We ran r²SCAN on dipotassium hydrogen cyanurate (K₂C₃O₃N₃H) (space group Cmcm, #63) and found that its mass per unit volume is 2.30 g/cm3, its energy above the lowest-energy combination of other phases is -22 meV per atom and its atomization energy per atom is 5.17 eV atom⁻¹.
When a neutral vacancy on the Se sublattice in MoSe₆W₂ (space group P6₃/mcm, #193) (selenium chemical potential at its upper limit) is calculated with r2SCAN+rVV10, the energy of formation is 3.04 eV.
We ran HSE06 on Li₈NbO₆ (space group P1̄, #2) and found that its computed bandgap energy is 1.95 eV.
When the (130) surface plane of O₄PdTe (space group Cmmm, #65) is calculated with r²SCAN (remark: perhaps lowered by a distortion), the surface energy γ is 0.52 J m⁻².
When Cu2Si2O5 (space group Cmcm) is calculated with r²SCAN, the net magnetic moment μ is 0.00 μB per atom.
When Na3TmSi2O7 (space group P63) is calculated with r²SCAN (remark: 4f moments left out), the potential vs. Na metal for removing the least tightly bound Na atom is 4.61 V, the effective volume of the most weakly bound Na atom is -3.6 Å^3, the sodium binding energy (weakest-bound atom) is 4.61 eV, the change in net cell magnetisation due to a single neutral Na vacancy is 0.99 μ_B and the initial Na extraction voltage is 4.61 V.
We ran r²SCAN on a neutral N vacancy in Al7C3N3 (space group P63mc) and found that its total magnetic moment difference (cell with one vacancy minus perfect cell) is 0.00 μ_B.
We ran HSE06 on majindeite (Mg₂Mo₃O₈) and found that its V/N is 10.9 Å^3/atom. Measurements on Mg2Mo3O8 (P63mc) find a volume of 10.93 Å³/atom (293 K, diffraction).
We ran r²SCAN on Au₁₀Pd₂Sn₃ (space group Cm, #8) and found that its V/N is 18.1 Å^3/atom.
We ran r²SCAN on AlFe₂V (space group I4/mmm, #139) and found that its V/N is 11.3 Å^3/atom.
We ran r²SCAN on a neutral Se vacancy in Mg11As4Se5 (space group C2/m) (Se-rich) and found that its energy of formation is 4.32 eV.
We ran r2SCAN+rVV10 on TlTaF8 (space group C2/c) and found that its mass per unit volume is 6.09 g/cm3, its energy above the lowest-energy combination of other phases is 48 meV per atom and its atomization energy per atom is 4.65 eV atom⁻¹.
When Al₄Cu₂Li₄Se₁₆Zn₇ (space group I4̄2m, #121) is calculated with r²SCAN, the modulus of rigidity (G) is 26 GPa and the tensile modulus is 68 GPa.
We ran r²SCAN on LiLu32O45N (space group P1) (no spin) and found that its ΔHf is -3.68 eV atom⁻¹.
We ran r2SCAN+rVV10 on Bi₂ClSe (space group R3̄m, #166) and found that its mass per unit volume is 7.09 g/cm3, its energy above the lowest-energy combination of other phases is 36 meV per atom, its atomization energy per atom is 2.86 eV atom⁻¹ and its total density of states (TDOS) at EF is 0.06 per eV per atom.
When GeK₄SiSn₂ (space group I4̄, #82) is calculated with r²SCAN, the computed bandgap energy is 1.24 eV.
When B₂₄Ba₇₀O₇₂P₂₃Rb₃ (space group P3̄m1, #164) is calculated with r²SCAN, the energy above the lowest-energy combination of other phases is 21 meV per atom.
When the (010) surface plane of AlNd₂Rh₂ (space group Cmce, #64) is calculated with RPBE, the RPBE adsorption energy of N is -0.94 eV.
We ran r²SCAN on TiO(SO₄)·H₂O (space group P2₁2₁2₁, #19) and found that its mass per unit volume is 2.73 g/cm3, its energy above the lowest-energy combination of other phases is -9 meV per atom and its atomization energy per atom is 4.82 eV atom⁻¹. Measurements on it find a density of 2.71 g/cm³ (orthorhombic).
When 2H-vanadium(IV) selenide is calculated with r2SCAN+D4, the V/N is 20.7 Å^3/atom.
When Ba₃S₅Ti (space group I4/mcm, #140) is calculated with r²SCAN, the ΔHf is -2.20 eV atom⁻¹.
When Fe₄MnSi₂Ti (space group R3̄m, #166) is calculated with r²SCAN, the highest magnetic moment on any atom is 2.84 μ_B, the μ_0M_s is 0.40 T, the spin polarization ratio at the Fermi energy (absolute value) is 100 % and the energy of the lowest non-ferromagnetic order relative to the ferromagnetic state is 7 meV per magnetic atom.
When Al₂O₅V (space group Cmcm, #63) is calculated with r²SCAN, the highest magnetic moment on any atom is 0.75 μ_B, the μ_0M_s is 0.00 T and the energy of the lowest non-ferromagnetic order relative to the ferromagnetic state is -10 meV per magnetic atom.
We ran r2SCAN+rVV10 on B₈F₃₂GdMg₃ (space group P1̄, #2) and found that its ΔHf is -3.29 eV atom⁻¹.